Experimentally, Mn2AlB2 (Cmmm) has an ordered moment of 0.71 μB (for Mn, 1.6 K, neutron powder diffraction). Calculations on manganese aluminum boride MAB phase with LDA yield a mean density of states in a window of roughly ±0.4 eV centred on EF of 0.615 states/eV per atom, a spin polarization near EF of 20.34 % and a largest local magnetic moment (spin contribution) of 0.446 Bohr magnetons.
With r²SCAN, we obtain for Ti substituting for Hf in HfNb3V2N6 [P3m1] (1 in 4) an a-axis lattice constant of 2.928 Å, a c lattice constant of 16.22 Å, an average bond length at the dopant site (6 nearest neighbors) of 2.182 Å and a relative variation of the volume per atom of -0.845 %.
Calculations on Sb substituting for Se in MgCd3S2Se2 [Amm2] (1 in 8) with N12 (remark: doubtful) yield a calculated largest gap near EF of 0.509 eV.
Calculations on neutral Y on the Ag site in YAgAl [P-6m2, no. 187] (periodic cell with 36 atoms) with GGA-PBEsol yield a mean density of states in a window of roughly ±0.4 eV centred on EF of 0.650 states/eV per atom.
With OFR2, we obtain for Au substituting for Mg in Ca2MgSi2O7 [P-421m] (1 in 4) a total spin moment ms of the cell of 1 Bohr magnetons and a largest local magnetic moment (spin contribution) of 0.420 Bohr magnetons.
Calculations on a substitutional Ge impurity at the Se site in stannite-type CZTSe (1 in every 16 substituted) with HSE06 yield a calculated occupied-unoccupied gap of 0.000 eV.
Calculations on Ti2MoGe6 [C222] with SevenNet-0 (machine-learned potential) yield a formation enthalpy of -0.39 eV atom⁻¹.
Calculations on lanthanum aluminum germanide [P6_3/mmc, no. 194] with GGA-PBEsol yield a mean density of states in a window of roughly ±0.4 eV centred on EF of 0.397 states/eV per atom.
Calculations on Zr7CrN8 [R-3m, no. 166] with PBEsol+DMFT yield a largest local d moment surviving at long times in the paramagnet of 2.449 Bohr magnetons and a largest instantaneous d-electron local moment of 2.776 Bohr magnetons.
With GGA-PBEsol, we obtain for Fe4Se3S3 [R32] a formation enthalpy of -0.44 eV atom⁻¹.
With r²SCAN, we obtain for an isolated sheet of Ti2ZrMoSe8 [C2/m, no. 12] (1 monolayer) an electron work function of 5.58 eV.
Calculations on Mg5Sb [Cmmm] with r²SCAN yield a mean density of states in a window of roughly ±0.4 eV centred on EF of 0.370 states/eV per atom.